Simulation summary

Cd4La3LuPd8 (space group R-3m) | MS-B86bl | density of states within about 0.4 eV of the Fermi level 0.471 states/eV per atom
C8O4Te2 (space group #58) | HSE06+D3 | calculated smallest direct gap 1.645 eV
Fe2CoPt2Ni3 (space group #47) | MACE-MPA-0 (machine-learned potential) | formation energy -0.15 eV per atom
AuInGeSe2S2 (space group #5), uniaxial [100] strain of +1.6% | PET-OMat-S (machine-learned potential) | energy relative to the unstrained cell 1.416 meV/atom | uniaxial stress, positive in tension 1.047 GPa
Zr3Ti2Si3 (space group Cmcm), -1% biaxial strain in the (100) plane | DFT-r2SCAN | lattice constant a 3.838 Å | lattice constant b 11.18 Å | lattice constant c 13.25 Å | density 5.299 g/cm³ | mean distance to the nearest neighbour 2.593 Å | shortest distance from Zr to its first shell of neighbours 2.788 Å
Ca2CdSeO6 (space group #225) | SevenNet-0 (machine-learned potential) | formation energy -1.63 eV per atom
KCaHf2O6 (space group #65) | DFT-PBEsol | formation energy -3.00 eV per atom
TiIrO3 (space group #166) | DFT-r2SCAN (remark: doubtful: it relaxed to a cell whose proportions differ from the given one's by over 8%) | formation energy -0.80 eV per atom
CCl3F3Ge (space group C2/m) | rVV10 (remark: doubtful) | electron effective mass 2.02 electron masses
CdAu4As2 (space group #166) | DFT-r2SCAN (remark: doubtful: it relaxed to a cell whose proportions differ from the given one's by over 8%) | calculated band gap 0.00 eV
Fe2PbSi (space group #123) | DFT-PBEsol (remark: doubtful: the cell is unstable against strain in DFT) | elastic constant C11 171.4 GPa | elastic constant C12 75.72 GPa | elastic constant C13 38.11 GPa | elastic constant C33 141.7 GPa | elastic constant C44 -30.46 GPa
Ag9Au (space group #47) | EAM (force field) | volume 17.0 Å³ per atom
Au3InBi (space group #156), (0001) biaxial strain, ε = +3% | DFT-PBEsol | volume 23.0 Å³ per atom
C12H8AgN5O3 (space group #5), under an applied pressure of 3 GPa | rVV10 | volume 9.5 Å³ per atom; vs expt.: C12H8AgN5O3 (C2) at ambient pressure: volume 11.46 Å³/atom (293 K, diffraction)
Pd5Li (space group #65) | PET-OMat-S (machine-learned potential) | formation energy -0.19 eV per atom
In2Ga2Bi2AsSb (space group #5) | DFT (LDA) (remark: doubtful: it includes the strain energy of another functional's geometry) | formation energy -0.04 eV per atom
MoW2Se3Te3 (space group #156), under an applied pressure of 1 GPa | r2SCAN-L | density of states within about 0.2 eV of the Fermi level 0.366 states/eV per atom
CsGeO (space group #139) | DFT-PBEsol | volume 30.0 Å³ per atom
La3Cu2Sn4 (space group #12), (100) biaxial strain, ε = +1% | HISS | volume 26.8 Å³ per atom
BiPSe3 (space group #11) | PET-MAD-S 1.6 (machine-learned potential) (remark: doubtful: it relaxed to a cell whose proportions differ from the given one's by over 8%) | volume 26.9 Å³ per atom
VTe2 (space group #186) | vdW-DF2 (remark: doubtful) | magnetic moment 0.38 μB per atom
Cd4ZnHgS6 (space group #1) | DFT-HSE06 | calculated band gap 1.92 eV
CaZn5Se2Te4 (space group P3m1) | DFT-r2SCAN | formation energy -0.75 eV per atom
MgTaRuAu (space group #216) | vdW-DF3-opt2 | volume 16.3 Å³ per atom
Zn2CdSe3 (space group #36) | DFT-PBEsol | hole mass (harmonic mean over directions) 0.225 m_e
V10Fe (space group C2/m) | DFT-r2SCAN | lattice constant a 12.01 Å | lattice constant b 4.242 Å | lattice constant c 6.350 Å | density 6.638 g/cm³ | mean distance to the nearest neighbour 2.482 Å | β of the conventional cell 119.1 °
BeCdO2 (space group I-42d) | DFT-PBEsol | calculated band gap 1.41 eV
K2LiYb3S6 (space group C2/m) | DFT-r2SCAN (remark: doubtful) | formation energy -1.83 eV per atom
Ti3Au (space group P4/mmm) | DFT-HSE06 | density of states within about 0.2 eV of the Fermi level 0.582 states/eV per atom | mean Fermi velocity 2.937 10⁵ m/s
Ba3CaS4 (space group #51) | optB88-vdW | hole mass (harmonic mean over directions) 0.554 m_e
Ca2Zn5Al2 (space group P4/mmm) | PET-OMAD-S (machine-learned potential) | elastic constant C11 71.34 GPa | elastic constant C12 34.93 GPa | elastic constant C13 48.95 GPa | elastic constant C33 61.95 GPa | elastic constant C44 -200.2 GPa
LaLuAsBi (space group #160), (0001) biaxial strain, ε = +3% | DFT-r2SCAN | density of states within about 0.2 eV of the Fermi level 0.101 states/eV per atom | energy relative to the unstrained cell 16.12 meV/atom | mean in-plane stress, positive in tension 2.934 GPa